Simulation summary

compound  space group  system  method  remark  net spin moment [μ_B/atom]  experimental value
VAu5  P2/m  -  optB88-vdW  -  0.00  -
Ca2Co3Zn  R-3m  -  WC  -  0.58  -
rhombohedral LaFeO3  R-3c  -  vdW-DF-C09  -  0.70  LaFeO3 (orthorhombic perovskite, Pnma): saturation moment per atom = 0.0088 μB (single crystal, in a saturating field, weak ferromagnetic moment of canted antiferromagnet, bulk)
CrW2CN2  C2  at 5 GPa  r2SCAN  -  0.28  -
Mn3Sn  Fm-3m  -  r2SCAN  not the ground state  2.78  -
Cs2VI3F  Immm  +3% uniaxial strain along [010]  HISS  -  0.43  -
Re2MoS5Te  P3m1  -  LDA  -  0.00  -
LaMn2GeSi  I4mm  -  PBEsol  -  0.70  -
VSeCl  C2/m  on the lattice of VSCl  r2SCAN+D3(BJ)  -  0.67  -
MnFe2Si  Fm-3m  -0.75% uniaxial strain along [001]  HSE06  -  2.39  unstrained MnFe2Si (Fm-3m): saturation moment per atom = 0.65 μB (magnetization)
MoCu2Al  P63/mmc  -  HSE06  -  0.37  -
ScSbNi2O6  R3  biaxially strained by -1.5% in the (11-20) plane  r2SCAN  not the ground state  0.40  -
Sr2LaFeO6  Fm-3m  -  r2SCANh  not the ground state  0.30  -
CsVTe2  C2/c  -  HSE06  -  0.50  -
Ni2PbO4  Fd-3m  -  WC  -  0.44  -
MnFe3  Pm-3m  -  LDA+SOC  doubtful  0.66  -
NaLa2RuO6  C2/m  -  HSE06  not the ground state  0.30  -
AgCu2AlO4  I-42m  -  HSE06  -  0.25  -
MnIrCu2  I4/mmm  -  r2SCAN  -  1.03  -
Ba3VSe5  I4/mcm  -  LDA  -  0.11  -
Ni2CuAgC8N8  Amm2  -  rVV10  -  0.00  -
Ru4NiAu  P4/mmm  -  r2SCAN  doubtful  0.18  -
Cs2VMnF6  Fm-3m  same cell size and shape as Rb2VMnF6  PBEsol  -  0.20  -
Pt8Ni2ZnHg  I4/mmm  -  HISS  -  0.32  -